Within HSE06@PBE, a (100) slab of rutile MgF$_{2}$ (film thickness 6.9 Å) is found to have a calculated minimum direct band gap of 8.796 eV. Experimentally, bulk MgF2 (P42/mnm) has a band gap of 12.4 eV (reflectance).

A sheet of InGaSe2 [R3m] (2 layers) was studied in PBE+D3(BJ), where its calculated minimum direct band gap equals 1.087 eV.

A (11$\bar{2}$0) slab of Al$_{3}$GaInAs$_{5}$ [R3m, rhombohedral] (film thickness 6.2 Å) was studied in DFT (LDA), where its calculated minimum direct band gap equals 0.461 eV.

A (110) slab of zinc-blende GaP (film thickness 9.7 Å) was studied in DFT-HSE06, where its calculated minimum direct band gap equals 2.411 eV. In the lab, bulk GaP (F-43m) shows a smallest direct gap of 2.74 eV (gap at the Γ point).